monoclinic yttrium niobium oxide (YNbO4) (P2/c), (001) slab, 10.6 Å thick film / HSE06@PBE / calculated band gap: 5.55 eV; vs experimental value: bulk YNbO4 (C2/c): band gap = 4.4 eV (transmittance)
Au3Ag2, (001) film, about 7 Å thick ({110} on the underlying cubic axes) / AM05 / E_vac − EF: 4.20 eV
monoclinic CuCrOS (Pm) / PBEsol / cell length a: 5.447 Å / lattice parameter b: 3.182 Å / c: 5.801 Å
dhcp Co(0001) slab, 4.0 Å thick film / PBE / mean density of states in a window of roughly ±0.2 eV centred on EF: 0.817 states/eV per atom / spin polarization around the Fermi energy: -61.24 % / highest spin moment of any atom: 1.723 μ_B
B2 LaHg / PBE / ΔEf: -0.51 eV atom⁻¹
YScCo4B4 (P4/mmm), La substituting for Y, 1 in 4 / r²SCAN+SOC (remark: doubtful: it includes the strain energy of another functional's geometry) / substitution energy E_sub: 0.84 eV
monoclinic indium gallium aluminum phosphide (In2Ga3AlP6) (C2) / PBE / mean atomic volume: 22.6 Å³/atom
ScZr (P3m1), neutral Zr-on-Sc antisite (site 3 of 5), 40-atom cell, Sc-rich / rSCAN (remark: doubtful: it includes the strain energy of another functional's geometry) / defect formation enthalpy ΔHf: -0.10 eV